Simulation summary

Formula  Space group  System  measured  Functional  Remark  Result
InGaN2  P-4m2, #115  +1% biaxial strain in the (001) plane  -  PET-OMAD-S (machine-learned potential)  without LO-TO splitting  ω_max(Γ) 598 cm-1
TaNbW2S8  Cmmm, #65  -  -  PET-OMAD-S (machine-learned potential)  -  average volume per atom 18.8 A^3/atom
HfTi8  Amm2, #38  -  -  PET-MAD-S 1.6 (machine-learned potential)  -  heat of formation 0.01 eV atom⁻¹
MnFe2Pd4Ni5  Pmm2, #25  +2% biaxial strain in the (001) plane, other dimensions held  -  PBEsol  -  ⟨d_NN⟩ 2.584 Å; minimum first-shell distance around Ni 2.543 Å; maximum distance from Ni to its first-shell neighbors 2.715 Å
Hf2CN  Pmmm, #47  -  -  optB86b-vdW  doubtful: it includes the strain energy of another functional's geometry  relative energy E_rel (reference: Pm ordering) -5.749 meV/atom
TlNa2  P6/mmm, #191  -  TlNa2 (C2221): volume 30.14 Å³/atom (diffraction)  PET-OMAD-S (machine-learned potential)  -  average volume per atom 27.3 A^3/atom
GeScInSe4  I-4m2, #119  -  -  PBEsol  -  average volume per atom 23.4 A^3/atom
Pb2MoO5  C2/m, #12  -  -  r2SCAN  -  calculated minimum vertical band gap 3.300 eV
diamond-cubic Ge  Fd-3m, #227  -  volume 22.64 Å³/atom (298 K, diffraction)  MACE-MPA-0 (machine-learned potential)  -  average volume per atom 23.4 A^3/atom
AuBe  R-3m, #166  -  -  LDA  -  bulk modulus B 174 GPa
BaSrO2  R-3m, #166  -4.5% biaxial strain in the (0001) plane, other dimensions held  -  PBE  without LO-TO splitting  ω_max(Γ) 440 cm-1
Li3Ge  Fm-3m, #225  -  -  PBEsol  doubtful  ⟨d_NN⟩ 2.685 Å; lattice parameter along the a axis 6.201 Å; mean Li-site bond distance (CN = 8) 2.685 Å
MgAl2HfO6  I-42m, #121  -  -  MACE-MPA-0 (machine-learned potential)  -  minimum optical phonon frequency ω_min at the Γ point (imaginary modes negative) -298.6 cm-1
In2Te5  I4/m, #87  -  -  PBEsol  -  bulk modulus B 20 GPa
GeSc2Se2Te2  R-3m, #166  at 2 GPa  -  LDA  -  density of states within about 0.2 eV of the Fermi energy 0.829 states/eV per atom
LuAu3Al7  R-3c, #167  -1% uniaxial strain along [11-20]  -  PET-OMat-S (machine-learned potential)  -  strain energy E_s 0.785 meV/atom; uniaxial stress (+ tensile, − compressive) -1.391 GPa